Simulation summary

| compound | symmetry | system | method | remark | result | measured |
|---|---|---|---|---|---|---|
| L12 Fe₃Ga | Pm-3m | - | OFR2 | - | magnetic moment per atom 1.75 μB per atom | - |
| C6H2F4 | P21/c | at 4 GPa | DD-RSH-CAM | - | computed band gap 6.73 eV | - |
| RbSnBi | P6₃mc | - | SevenNet-0 (machine-learned potential) | - | volume 43.4 Å^3/atom | - |
| Hf₆AlGa₂N₃ | C2/m | - | DFT (LDA) | - | density of states within about 0.4 eV of the Fermi energy 0.341 states/eV per atom | - |
| ZrRuCuAl | F-43m | - | DFT-PBEsol | - | formation enthalpy -0.43 eV per atom | - |
| CuAgAl2Te4 | P1 | +1% biaxial strain in the (001) plane | SevenNet-0 (machine-learned potential) | - | volume 30.2 Å^3/atom | - |
| FeNi | P4/mmm | lattice parameters set to FePt values | PBEsol+SOC | - | magnetic moment per atom 1.75 μB per atom | unstrained Fe0.5Ni0.5 (alloy, Fm-3m): saturation moment per atom 1.65 μB (magnetisation) |
| RhCu₂Al₄ | Cmmm | (001) in-plane biaxial strain of -1% | DFT-PBEsol | - | density of states within about 0.2 eV of the Fermi energy 0.247 states/eV per atom; average in-plane normal stress (+ tensile, − compressive) -2.788 GPa | - |
| CaSeO4 | I41/a | - | DFT-PBEsol | - | static relative permittivity 10.6 | - |
| SrIrIn | Pnma | - | DFT-PBEsol | without LO-TO splitting | highest-frequency Γ mode without LO–TO splitting 161 cm^-1 | - |
| Sb₃Ga₃N₅As | P3m1 | P = 3 GPa | DFT (LDA) | - | density of states within about 0.4 eV of the Fermi energy 0.230 states/eV per atom | - |
| ScPt₂Ge | Cmcm | - | WC | doubtful: it includes the strain energy of another functional's geometry | formation enthalpy -1.01 eV per atom | - |
| Ba₄SbTe₂I | I4/mmm | - | PET-MAD-S 1.6 (machine-learned potential) | - | bulk elastic modulus 27 GPa | - |
| Sr₄Hf₃O₁₀ | I4/mmm | (110) in-plane biaxial strain of +1% | TM | - | computed band gap 3.79 eV | - |
| C₁₄H₁₆N₂Se₆ | P-1 | P = 4 GPa | r²SCAN+D3(BJ) | - | average electron effective mass 1.42 mₑ | - |
| Zn3CdBi | P21/m | - | DFT-PBEsol | - | volume 19.2 Å^3/atom | - |
| Rh2Pd2SbAs | P4mm | - | DFT-r2SCAN | - | volume 16.6 Å^3/atom | - |
| ordered Ga₀.₆₂₅Al₀.₃₇₅Se₀.₆₂₅S₀.₃₇₅ | P3m1 | uniaxial strain ∥ [1-100]: +0.75% | HSE06+D3 | - | volume 24.1 Å^3/atom | - |
| NaLi₂CrO₄ | I-42m | P = 2.5 GPa | TASK | - | density of states within about 0.2 eV of the Fermi energy 0.500 states/eV per atom; degree of spin polarisation around EF 100 %; highest spin magnetic moment among all atomic sites 1.111 Bohr magnetons | - |
| dihafnium sulfide | P6₃/mmc | uniaxial strain ∥ [1-100]: -1.6% | DFT-r2SCAN | - | average Poisson strain 0.443 % | - |
| SrAu2GeS2Se2 | P1 | - | DFT-r2SCAN | doubtful: the cells may differ in a second way, such as a distortion that only some of them made, so their differences needn't come from the stated change | computed band gap 1.59 eV | - |
| ordered Sc₀.₂₅In₀.₇₅N | P-43m | - | PET-MAD-S 1.6 (machine-learned potential) | - | aggregate compressional wave velocity VP 5.828 km/s; isotropic aggregate VS 2.929 km/s; θD from elastic constants 392.9 K | - |
| CoCuAl | Imma | - | DFT-r2SCAN | - | magnetic moment per atom 0.38 μB per atom | - |
| indium monoselenide | C2/m | - | HSE06+D3 | - | a-axis lattice constant 11.52 Å; lattice parameter b 4.073 Å; cell parameter along the c axis 5.109 Å; theoretical density 5.697 g/cm³; average nearest-neighbor distance ⟨dNN⟩ 2.663 Å; angle between the a and c axes of the conventional cell 109.6 degrees | InSe (phase not stated): density 5.55 g/cm³ |
| Sc₃UCo₆Ge₂ | P3m1 | under biaxial strain of +3% in the (0001) plane, other dimensions fixed | DFT-HSE06 | - | computed band gap 0.00 eV | - |
| AsSF | P2₁ | - | HISS | - | computed band gap 3.44 eV | - |
| C₄H₉N | P2₁/c | applied [100]–[010] shear of +4.5% | HSE06+D3 | doubtful: the cell may not be fully relaxed | computed band gap 5.61 eV | - |
| ordered Al₀.₂₅Ga₀.₇₅SI | Cm | - | DFT (LDA) | doubtful | average electron effective mass 0.27 mₑ | - |
| TiWS2Se2 | P-3m1 | +1% biaxial strain in the (0001) plane | HSE06+D3(BJ) | - | computed band gap 0.00 eV | - |
| C₄H₁₆Cl₆N₂Pt | Immm | - | r²SCAN+D3(BJ) | - | volume 13.3 Å^3/atom | - |
| AlAsS₄ | I-4 | - | DFT-HSE06 | - | computed band gap 2.90 eV | - |
| SnSi6CGe6 | Cm | - | GFN1-xTB (tight binding) | - | volume 21.3 Å^3/atom | - |